DFT results

PbSn (R-3m), started as CuPt type; PET-OMAD-S (machine-learned potential); volume: 28.1 Å³ per atom
Janus SnSSe (P3m1), +0.5% biaxial strain in the (0001) plane; PBEsol+D3(BJ); volume: 22.5 Å³ per atom
Pt2Rh2LaSm (Imm2, No. 44); DFT (PBEsol); volume: 18.4 Å³ per atom
Ta2O5 (Cmmm, No. 65), uniaxial strain ∥ [010]: +1%; PET-OMAD-S (machine-learned potential); volume: 13.8 Å³ per atom [observed: unstrained Ta2O5 (Pmmm): volume = 12.73 Å³/atom (diffraction)]
FeCo3 (R-3m, No. 166); EAM (force field); volume: 11.2 Å³ per atom
zinc-blende ZnSe (F-43m); PBE+D3(BJ); volume: 22.8 Å³ per atom [observed: volume = 22.76 Å³/atom (diffraction)]
Zn2CdO3 (P3m1, No. 156); DFT (PBE); volume: 13.8 Å³ per atom
CdZnSSe (P3m1), at 6 GPa; MACE-MPA-0+D3(BJ) (machine-learned potential); volume: 21.8 Å³ per atom